Computed values

## PrO₂ (Fm3̄m)
PET-OMat-S (machine-learned potential) results
average volume per atom: 15.6 Å³ per atom
experiment: volume 13.08 Å³/atom (diffraction)

## TiCoCu₂ (Pmmm), -0.75% uniaxial strain along [100]
PBE results
net magnetic moment μ: 0.10 μB per atom